When orthorhombic tin monosulfide (#62) is calculated with PBE, the optical dielectric constant is 13.3. Experiment gives SnS (Pnma) an electronic permittivity of 19 (single crystal, along b, 300 K, oscillator fit to polarised far-infrared reflectivity).

We ran r2SCANh on sodium triborate (NaB₃O₅) (#14) and found that its volume is 11.0 Å³/atom. Experiment gives NaB3O5 (P21/c) a volume of 11.12 Å³/atom (diffraction).

We ran r2SCANh on CsCu2I3 (Cmcm) and found that its formation energy is -0.82 eV atom⁻¹.

When Mg2GeSe4 (Pnma) is calculated with PBE0, the computed E_g is 3.16 eV. Measurements on it find a band gap of 2.02 eV (orthorhombic, single crystal).

When titanium beryllide (TiBe₁₂) (#139) is calculated with SCAN, the volume is 8.6 Å³/atom.

When KOs₂O₆ (#227) is calculated with r2SCAN, the lattice parameter along the a axis is 10.088 Å. When it is measured, a = 10.099 Å (β-pyrochlore).

We ran PBEsol on NbS₂Cl₂ (#12) and found that its formation energy is -1.12 eV atom⁻¹.

When orthorhombic terbium manganite is calculated with PBE+D3, the volume is 11.3 Å³/atom. Experimentally, TbMnO3 (Pnma) has a volume of 11.49 Å³/atom (diffraction).